DFT results

[PET-OMat-S (machine-learned potential)] ordered Zr0.25Ti1.75N (Cm): lowest zone-center optical phonon frequency (negative if imaginary) = 104.0 cm-1
[PET-OMAD-S (machine-learned potential)] TiMoN (I-4m2): lowest zone-center optical phonon frequency (negative if imaginary) = 183.5 cm-1
[r²SCAN] ThSbTe (P4/nmm): lowest zone-center optical phonon frequency (negative if imaginary) = 54.72 cm-1
[r²SCAN] scheelite thorium germanate, (001) in-plane biaxial strain of +1.5%: lowest zone-center optical phonon frequency (negative if imaginary) = 112.3 cm-1, average ε∞ = 4.130, isotropically averaged refractive index n(λ → ∞) = 2.032, birefringence (ne − no) = -0.010; vs experiment: unstrained ThGeO4 (I41/amd): refractive index 1.954 (at 589 nm, along c, polarizing microscope)
[PET-MAD-S 1.6 (machine-learned potential)] HfZrTi2O8 (Cmm2), +1% [100] uniaxial strain: lowest zone-center optical phonon frequency (negative if imaginary) = -60.41 cm-1
[PET-OMat-S (machine-learned potential)] NaAgO2 (C2/m), applied [010]–[100] shear of +4.5%: lowest zone-center optical phonon frequency (negative if imaginary) = 115.3 cm-1
[GGA-PBE] Ba2TaTiO6 (Fm-3m): lowest zone-center optical phonon frequency (negative if imaginary) = 118.4 cm-1
[SevenNet-l3i5+D3(BJ) (machine-learned potential)] ordered In0.4Al0.6As (C2): lowest zone-center optical phonon frequency (negative if imaginary) = 66.38 cm-1
[GGA-PBEsol] perovskite potassium tantalate, (001) in-plane biaxial strain of -1.6%: lowest zone-center optical phonon frequency (negative if imaginary) = -107.2 cm-1, average ε∞ = 5.501, isotropically averaged refractive index n(λ → ∞) = 2.345, birefringence (ne − no) = 0.013; vs experiment: unstrained KTaO3 (Pm-3m): electronic permittivity 4.592; unstrained KTaO3 (cubic perovskite, Pm-3m): refractive index 2.24 (at 633 nm, 298 K)
[rev-vdW-DF2] C (carbon) (R-3m), (0001) in-plane biaxial strain of +0.8%: lowest zone-center optical phonon frequency (negative if imaginary) = 17.12 cm-1
[PET-OMAD-S (machine-learned potential)] HfSSe, 2D sheet: lowest zone-center optical phonon frequency (negative if imaginary) = 104.1 cm-1
[PET-OMat-S (machine-learned potential)] hexagonal close-packed yttrium: lowest zone-center optical phonon frequency (negative if imaginary) = 77.26 cm-1